DFT results

InGa2N3 (Cmc21), (100) surface, 14.9 Å film by PBE+D3(BJ) -> ionisation energy 6.04 eV
rhombohedral PbSiCS (R3m, #160), isolated sheet, 2 layers by PBEsol+D3 (remark: doubtful) -> ionisation energy 4.03 eV
orthorhombic Ge2SSe (Pmc21, #26), isolated sheet, 1 layer by rev-vdW-DF2 -> ionisation energy 4.80 eV [measured: Ge2SSe (alloy, Pnma): ionisation energy 5.6 eV (XPS)]
AlInO3 (R3c), (11-20) surface, 7.7 Å film by HSE06@PBE -> ionisation energy 7.83 eV
α-SnO (P4/nmm, #129), isolated sheet, 3 layers by DFT (LDA) -> ionisation energy 4.61 eV [measured: SnO (P4/nmm): ionisation energy 4.65 eV (film, p-type, measured in air, photoelectron spectroscopy in air)]
InBP2 (R3m), (11-20) surface, 7.3 Å film by DFT-PBEsol -> ionisation energy 5.01 eV
tetragonal HfO2(100), 5.3 Å film by DFT (LDA) -> ionisation energy 4.89 eV
CuPt-ordered In2PAs(11-20), 6.3 Å film by rSCAN -> ionisation energy 5.34 eV
trigonal WSSe (P-3m1, #164), isolated sheet, 2 layers by DFT-HSE06 -> ionisation energy 6.03 eV
tetragonal SnGeS4 (I41/a, #88), isolated sheet, 1 layer by rev-vdW-DF2 -> ionisation energy 5.64 eV
trigonal Rb2PdC2(11-20) (P-3m1, #164), 10.7 Å film by DFT-PBEsol -> ionisation energy 2.43 eV
zinc-blende CdS(110), 18.7 Å film by DFT-r2SCAN -> ionisation energy 6.26 eV [measured: CdS (phase not stated): ionisation energy 6.7 eV (single crystal, (110) face, 1x1 surface)]
3R-InSe, isolated sheet, 2 layers by PBE+D3(BJ) -> ionisation energy 5.62 eV
CuPt-ordered In2AsSb(11-20), 6.7 Å film by DFT-PBEsol -> ionisation energy 4.76 eV
h-MgO(10-10), 18.3 Å film by rSCAN -> ionisation energy 5.58 eV [measured: MgO (Fm-3m): ionisation energy 9.1 eV (UPS)]
GaAs, (110) film, about 10 Å thick, with Sb for the outermost As by DFT (LDA) -> ionisation energy 4.70 eV
beta-HgS(110) (F-43m, #216), 6.2 Å film by DFT-HSE06 -> ionisation energy 6.07 eV [measured: HgS (phase not stated): ionisation energy 5.9 eV (photoelectric threshold)]
tetragonal LiCuH2(110) (I-42d, #122), 7.5 Å film by PBE+D3(BJ) -> ionisation energy 4.21 eV
1T-HfS2 (P-3m1), sheet, 2 layers by r2SCAN+rVV10 -> ionisation energy 6.66 eV
Li2TaSbO6 (R-3), (11-20) surface, 7.8 Å film by PW91 -> ionisation energy 7.12 eV
CsCl-type CsBr(110) (Pm-3m, #221), 12.0 Å film by LDA+SOC -> ionisation energy 5.33 eV [measured: CsBr (Pm-3m): ionisation energy 7.29 eV (photoelectric threshold)]
Pb4CdSTe4 (R3m), (11-20) surface, 6.6 Å film by DFT-r2SCAN -> ionisation energy 4.67 eV
orthorhombic Cd2ZnS2Se(010) (Imm2, #44), 12.2 Å film by DFT-PBEsol -> ionisation energy 5.72 eV
BeZnSTe (Cm), (010) surface, 7.7 Å film by DFT (LDA) -> ionisation energy 5.92 eV